r²SCAN run on Cd1 Hg3 Te4 in #121 finished: volume = 35.4 Å³/atom
r²SCAN run on Sc1 Zr4 in #87 finished: volume = 23.4 Å³/atom
r²SCAN run on Al1 Au2 In1 S2 Se2 in #5 finished: volume = 24.9 Å³/atom
GFN1-xTB (tight binding) run on In2Al5P7 in R3m finished: volume = 22.9 Å³/atom
r²SCAN run on Au1 In1 Mg4 in #97 finished: volume = 21.7 Å³/atom
r²SCAN run on Mg2 Pt3 Ta1 in #123 finished: volume = 15.7 Å³/atom
r2SCAN+rVV10 run on Ge3 In2 S6 in #160 finished: volume = 22.0 Å³/atom
DFT-LDA run on Sb2 Se2 Te1 in #166, under uniaxial strain of -1% in the [11-20] direction finished: volume = 27.2 Å³/atom; vs observed: unstrained Sb2 Se2 Te1 (R3m): volume = 28.79 Å³/atom (diffraction)